Formula, Space group, Case, Functional, Remark, Result, expt.
Al2SiO5, C2/c, -, DFT (PBE), -, theoretical smallest direct gap 6.017 eV, "Al2SiO5 (Pnma): band gap = 9.1 eV (single crystal, XPS valence edge plus core-level electron energy loss onset)"
Ni2PdPt, #25, -, EAM (force field), -, shear modulus (Hill average) 37.29 GPa; Young's modulus (Hill average) 104.8 GPa; Poisson's ratio (Hill average) 0.405; longitudinal speed of sound in a polycrystal 4.136 km/s; transverse speed of sound in a polycrystal 1.653 km/s; elastic Debye temperature 238.7 K, -
Cr4O5, #63, -, DFT (PBE), -, density 5.313 g/cm³; mean distance to the nearest neighbour 2.025 Å; lattice constant a 2.937 Å; lattice constant b 9.806 Å; lattice constant c 12.50 Å; mean distance from the Cr site to its first shell of neighbours 2.101 Å, -
Ge4SSnTe4, #160, biaxially strained by +1.5% in the (11-20) plane, rev-vdW-DF2, -, lattice constant a 4.231 Å; lattice constant c 54.18 Å; density 5.707 g/cm³; mean distance to the nearest neighbour 2.828 Å; shortest distance from S to its first shell of neighbours 2.746 Å; longest distance from S to its first shell of neighbours 3.149 Å, -
Al2AuGaSb4, #8, -, PET-MAD-S 1.6 (machine-learned potential), without LO-TO splitting, highest zone-center phonon frequency 299 cm⁻¹, -
S10Ta3V, #25, external pressure of 1 GPa, DFT (PBE), -, density of states within about 0.4 eV of the Fermi level 0.455 states/eV per atom, -
vacancy-ordered double perovskite rubidium hexachlorotellurate, #225, biaxially strained by -1.2% in the (001) plane, AM05, -, volume 32 Å³ per atom, unstrained Rb2TeCl6 (Fm-3m): volume = 29.77 Å³/atom (diffraction)
Mo3NbS8, #44, "(001) in-plane biaxial strain of +1%, no out-of-plane cell relaxation", PBE+D3(BJ), -, mean distance to the nearest neighbour 2.410 Å; shortest distance from Nb to its first shell of neighbours 2.439 Å; longest distance from Nb to its first shell of neighbours 2.445 Å, -